crystal  space group  system  theory  remark  formation energy [eV/atom]  measured
LaPd2Ge3  P6/mmm  -  PET-OMat-S (machine-learned potential)  -  -0.6  -
monoclinic B$_{4}$N$_{3}$Sb  Cm  -  PET-OMat-S (machine-learned potential)  -  -0.3  -
monoclinic magnesium diselenite  C2/c  -  PBE+D3(BJ)  doubtful: it includes the strain energy of another functional's geometry  -1.2  -
Sb3AsS3  R3m  -  MACE-MPA-0 (machine-learned potential)  -  -0.1  -
orthorhombic intermetallic MnFe$_{2}$Co$_{2}$  Imm2  -  PBEsol  doubtful  0.0  -
tetragonal PrBiTe$_{2}$Cl$_{2}$  P4mm  -  PBE+D3(BJ)  -  -1.3  -
tetragonal In$_{2}$GaN$_{3}$ (indium gallium nitride)  I$\bar{4}$m2  -  LDA  doubtful: it includes the strain energy of another functional's geometry  -0.5  -
Hf3TiS8  P-3m1  -  r2SCAN+rVV10  -  -1.8  -
tetragonal ordered LaScSn$_{0.5}$Si$_{0.5}$  I4mm  -  r²SCAN  doubtful: it includes the strain energy of another functional's geometry  -0.7  -
double perovskite Ba$_{2}$ZnMoO$_{6}$  -  -  PBEsol  -  -2.5  -
monoclinic Hf$_{2}$Ti$_{5}$N$_{7}$ (hafnium titanium nitride)  C2/m  C2/m-ordered, unlike-pair fraction 48%  PBE  -  -1.8  -
orthorhombic Fe$_{2}$PtBC  Cmcm  -  PBE  -  0.2  -
SnGeSe4  P-3m1  -  r²SCAN  doubtful: it includes the strain energy of another functional's geometry  -0.3  -
tetragonal ordered AgI$_{0.5}$Br$_{0.5}$  P4/mmm  -  RPBE  doubtful: it includes the strain energy of another functional's geometry  0.0  -
trigonal Sr$_{3}$CdNb$_{2}$O$_{9}$ (strontium cadmium niobium oxide)  P$\bar{3}$m1  -  PBE  -  -2.6  -
tetragonal ordered Ag$_{3}$Zn$_{0.5}$Mg$_{0.5}$  P4/mmm  -  PBE  -  -0.1  -
orthorhombic intermetallic Cu$_{2}$FeSn  Amm2  -  SevenNet-0 (machine-learned potential)  -  0.1  -
monoclinic ordered SnS$_{0.8}$Se$_{0.2}$  C2/m  -  SevenNet-l3i5 (machine-learned potential)  -  -0.4  -
Co2RhPt  P3m1  -  MACE-MPA-0 (machine-learned potential)  -  0.0  -
cubic La$_{2}$FeTiO$_{6}$ (lanthanum iron titanium oxide)  Fm$\bar{3}$m  -  r²SCAN  -  -3.1  -
Ni6PSn2  P-62m  -  PBE  -  -0.3  -
RuPd2Co3Si3  Amm2  -  r²SCAN  -  -0.4  -
trigonal AlBNP  P3m1  -  PBE+D3(BJ)  -  0.0  -
tetragonal calcium ruthenium trioxide  I4/mcm  -  MACE-MPA-0 (machine-learned potential)  -  -1.9  -
tetragonal Ni$_{2}$In$_{2}$SnSb (nickel indium tin antimonide)  P$\bar{4}$m2  -  MACE-MPA-0 (machine-learned potential)  -  -0.2  -
cubic iron platinum  Pm$\bar{3}$m  -  r²SCAN  not the ground state  -0.2  FePt (P4/mmm): formation enthalpy -46 kJ/mol, or -0.2384 eV/atom (high-temperature direct synthesis calorimetry)
InScN2  R3m  -  PET-OMat-S (machine-learned potential)  -  -0.8  -
trigonal ordered In$_{0.5}$Ga$_{0.5}$Se$_{0.5}$Te$_{0.5}$  P3m1  -  LDA  doubtful: it includes the strain energy of another functional's geometry  -0.4  -
MoNbN2  P-6m2  -  PET-MAD-S 1.6 (machine-learned potential)  -  -0.8  -
rhombohedral ordered In$_{0.5}$Ga$_{0.5}$As$_{0.25}$Sb$_{0.75}$  R3m  -  PBE  -  -0.1  -
CaLuMn2O6  Pmc21  -  PBE+U  -  -2.8  -
tetragonal ordered Cs$_{0.5}$Rb$_{0.5}$SnI$_{3}$  P4/mmm  -  PBE  doubtful: it includes the strain energy of another functional's geometry  -1.0  -